Cs12P4O3Se5S8 (P1) by HSE06 → computed band gap 3.31 eV
magnesium aluminate (P4_122), no spin by HSE06 → formation energy -3.08 eV per atom; vs experiment: MgAl2O4 (Fd-3m): formation enthalpy -2299 kJ/mol (298 K, NIST-JANAF thermochemical tables)
NaNi3O6 (Cmcm) by r2SCAN+U+rVV10 (remark: the magnetic order is undecided) → magnetic moment 0.00 μB per atom
Be5SiB2C (I-4m2) by r²SCAN → volume 8.0 Å³ per atom
beryllium tin sulfide (Be4SnS4) (R3m) by r2SCAN+rVV10 → formation energy -0.95 eV per atom
In4C4PH12ClF12 (Cm) by r²SCAN → volume 11.0 Å³ per atom
Ca2HfCrC2N2 (P6_3/mmc) by r²SCAN → largest atomic moment 1.29 μB, magnetisation 0.00 T, size of the spin polarisation at Fermi level 0.00 %, lead of parallel spins over the best other order -120 meV per magnetic atom
yttrium germanide (Y2Ge) (Pmma) by r²SCAN → density 5.28 g/cm³, energy above competing phases 36 meV/atom, cohesive energy 4.83 eV/atom, states at Fermi level 0.57 per eV per atom
Ag2ZrGa (Cmcm), no spin by r²SCAN → volume 18.7 Å³ per atom
calcium oxide by AFQMC on cohesion (with the RPA's size correction) → cohesive energy by AFQMC 5.52 eV per atom, share of the cohesive energy that comes from correlation 33 %; vs experiment: cohesive energy 254 kcal/mol, or 5.51 eV per atom
chromium nickel silicide (CrNiSi2) (P2_1) by r²SCAN → formation energy -0.29 eV per atom
Sc3S4 (C2/m) by r²SCAN → volume 20.1 Å³ per atom
LaSbS (P2_1/m), (10-1) surface plane by r2SCAN+rVV10 → surface energy 0.79 J/m²
Li3Fe2(P2O7)2 (P1) by HSE06 → volume 11.7 Å³ per atom
manganese rhodium tin germanide (Mn2Rh4SnGe) (P4/mmm) by r²SCAN → volume 14.5 Å³ per atom
thorium boride (ThB) (Cmcm) by r²SCAN → volume 20.7 Å³ per atom
CuTe2Cl (P21/c) by HSE06 → computed band gap 1.11 eV; vs experiment: optical gap 1.2 eV (single crystal, 298 K, spectral reflectance)
scandium zirconium iron germanide (Sc2ZrFe3Ge3) (Pnma) by PBEsol → formation energy -0.64 eV per atom
yttrium cobalt silicide (YCo3Si) (I4mm) by r²SCAN → largest atomic moment 1.88 μB, magnetisation 0.00 T, size of the spin polarisation at Fermi level 0.00 %, lead of parallel spins over the best other order -64 meV per magnetic atom
intermetallic LaCo2Cu3 (Cmmm) by r²SCAN → volume 15.1 Å³ per atom
magnesium manganese telluride (MgMnTe2) (P3m1) by HSE06 → computed least direct gap 2.86 eV
Co3Au (P-3) by r²SCAN → density 12.32 g/cm³, energy above competing phases 48 meV/atom, cohesive energy 4.35 eV/atom, states at Fermi level 0.57 per eV per atom
Y7Ge (C2/m) by r²SCAN → largest atomic moment 0.34 μB, magnetisation 0.00 T, size of the spin polarisation at Fermi level 0.00 %, lead of parallel spins over the best other order -15 meV per magnetic atom
SrAuP (P63/mmc) by r²SCAN → shear modulus 42 GPa, Young's modulus 105 GPa